DFT results

Q: What does rVV10 give for CoS [P4/nmm, No. 129]?
A: The DOS near EF (about ±0.4 eV) is 0.884 states/eV per atom, the spin polarisation near the Fermi level is 23.94 %, the maximum zone-centre phonon frequency ω_max of the modelled cell is 359.5 cm-1 and the maximum spin magnetic moment on a single atom is 0.432 μB.

Q: What does PBEsol give for Al₈CoPtNi₂ [C2/m, No. 12]?
A: The bulk modulus B is 130 GPa.

Task: estimate the PBEsol result for CsBrI₂ [R3̄m, No. 166].
Answer: lowest optical phonon frequency at Γ (imaginary shown as negative) 43.79 cm-1, one-third of the trace of the high-frequency dielectric tensor 4.707 and isotropically averaged refractive index n(λ → ∞) 2.170

Q: What does HSE06 give for Cs₂Li₄BiSb [Pmm2, No. 25]?
A: The D_calc is 3.968 g/cc, the mean NN distance is 3.015 Å, the unit cell dimension a is 4.847 Å, the b lattice parameter is 7.595 Å, the c is 7.097 Å and the average Bi-site bond length (6 nearest neighbors) is 2.860 Å.

Task: estimate the r2SCAN result for Mn₃Si [P6₃/mmc, No. 194] (remark: not the ground state).
Answer: total magnetic moment per atom 2.40 μB/atom

Task: estimate the PET-OMat-S (machine-learned potential) result for PbCdSnS₃ [P3m1, No. 156] (remark: without LO-TO splitting).
Answer: maximum zone-center phonon frequency (no LO-TO splitting) 228 cm-1

Task: estimate the RS-DDH result for ThO2 [Fm-3m].
Answer: computed lowest direct bandgap 6.687 eV
Experiment gives it a band gap of 5.4 eV (fluorite (cubic), single crystal, spectroscopic ellipsometry).

Q: What does HISS give for Ti2C [P-3m1]?
A: The DOS near EF (about ±0.4 eV) is 0.472 states/eV per atom.

Q: What does HSE06 give for Ga2BSb3 [Imm2]?
A: The volume per atom is 24.8 Å^3/atom.

Q: What does PBEsol give for AgAl₄ [R3̄m, No. 166] (+1% [112̄0] uniaxial strain)?
A: The volume per atom is 16.3 Å^3/atom.

Task: estimate the r2SCAN result for ordered LaAlSe₀.₅S₁.₅ [Pm, No. 6].
Answer: CBM effective mass 0.45 m₀

Task: estimate the r2SCAN result for Au₅AgGa [P4/mmm, No. 123].
Answer: volume per atom 18.0 Å^3/atom